First-principles data

DFT-PBEsol run on Y2Pt3PdZn2 (space group P3m1) finished: bulk modulus = 134 GPa
rVV10 run on S2Se2TaW (space group P-3m1, trigonal) finished: bulk modulus = 54 GPa
MACE-MPA-0 (machine-learned potential) run on LaN2Ru (space group P3121, trigonal) (remark: without LO-TO splitting) finished: maximum zone-center phonon frequency (no LO-TO splitting) = 609 cm-1
DFT-PBEsol run on Ge4HfPd6 (space group P-6m2, hexagonal) finished: DOS within ~0.4 eV of EF = 0.364 states/eV per atom, modulus of rigidity (Hill average) = 40.45 GPa, Hill-averaged Young's modulus = 112.5 GPa, stiffness matrix element C11 = 222.6 GPa, stiffness matrix element C12 = 129.0 GPa, stiffness matrix element C13 = 164.3 GPa
DFT-PBEsol run on Cl5MnSc (space group C2/c, monoclinic), up-up-down-down magnetic structure finished: ⟨dNN⟩ = 2.364 Å
MACE-MPA-0 (machine-learned potential) run on ZrSi2 (zirconium disilicide) (space group Cmcm, orthorhombic), +2.25% [100] uniaxial strain finished: E_strain = 6.081 meV/atom, uniaxial stress (tension positive) = 5.149 GPa
DFT-HSE06 run on chalcopyrite copper gallium sulfide finished: me* = 0.20 m_0; vs measured: electron mass 0.13 m_e (phase-shift-difference)
r2SCAN+rVV10 run on Fe3SiTe2 (space group P63/mmc, hexagonal) finished: ΔEf = -0.15 eV/atom
PBEsol+SOC run on FeKO3 (space group Pm-3m, cubic), parallel spins finished: computed electronic band gap = 0.00 eV
DFT-PBEsol run on wurtzite zinc telluride, under biaxial strain of -0.8% in the (10-10) plane finished: computed electronic band gap = 1.30 eV; vs measured: ZnTe (P63mc): band gap 2.3 eV (nanostructure, micro-photoluminescence of single nanowires at room temperature)
DFT-r2SCAN run on AlBCu4Ga2S8 (space group C2, monoclinic) finished: computed electronic band gap = 1.82 eV
vdW-DF-cx run on GeMgSe2 (space group P4/mmm, tetragonal) finished: mean atomic volume = 21.9 Å3/atom
DFT-HSE06 run on Mn6Zn7 (space group R-3m, rhombohedral) (remark: not the ground state) finished: ΔEf = -0.01 eV/atom
PET-OMAD-S+D3(BJ) (machine-learned potential) run on SSb2Te2 (space group Cm, monoclinic), under an applied pressure of 1.5 GPa finished: mean atomic volume = 25.4 Å3/atom
DFT (LDA) run on Al3Pu (space group Pm-3m, cubic), (001) in-plane biaxial strain of +4.5%, no out-of-plane cell relaxation (remark: doubtful: the result may have an error that comes from the set-up or the analysis) finished: highest spin moment of any atom = 4.859 μB
DFT-PBEsol run on Cr3IrN (space group Pm-3m, cubic) finished: DOS within ~0.2 eV of EF = 1.339 states/eV per atom, modulus of rigidity (Hill average) = 185.8 GPa, Hill-averaged Young's modulus = 468.4 GPa, stiffness matrix element C11 = 607.2 GPa, stiffness matrix element C12 = 185.5 GPa, stiffness matrix element C44 = 170.7 GPa
DFT-PBEsol run on BaCu2O2 (space group I41/amd), +1% uniaxial strain along [001] finished: mean atomic volume = 16.1 Å3/atom; vs measured: unstrained BaCu2O2 (I41/amd): volume 16.48 Å³/atom (diffraction)
HSE06@PBE run on BaPbHf2O6 (space group Pmm2), +6.75% shear strain between [001] and [010] finished: computed Eg^dir = 4.946 eV
DFT-HSE06 run on Ag6CaGe2 (space group P4/mmm, tetragonal), constrained to the CaAg6Sn2 lattice finished: stiffness matrix element C33 = 64.40 GPa, stiffness matrix element C44 = 22.71 GPa, Poisson's ratio (Voigt–Reuss–Hill average) = 0.304, aggregate compressional wave velocity VP = 2.974 km/s, vt (polycrystal) = 1.578 km/s, Debye characteristic temperature from elastic data = 187.9 K
DFT (LDA) run on SrAl2S4 (strontium thioaluminate) (space group I422, tetragonal) (remark: doubtful) finished: me* = 0.28 m_0
TPSS run on Hf2OsP2Pd (space group P-4m2, tetragonal) finished: computed electronic band gap = 0.00 eV
HSE06+D3 run on C6H8N10O10 (space group P-1, triclinic), under biaxial strain of +0.5% in the (001) plane finished: first-shell H bond distance (max.) = 1.028 Å, strain along the (001) plane normal = -0.896 %
AM05 run on B1 potassium fluoride finished: computed Eg^dir = 6.126 eV; vs measured: band gap 10.9 eV (rocksalt, 80 K, direct, Γ15(3/2)-Γ1 interband threshold, optical absorption)
DFT-HSE06 run on AsB7N3P3 (space group Imm2, orthorhombic), under an applied pressure of 4 GPa finished: computed electronic band gap = 1.08 eV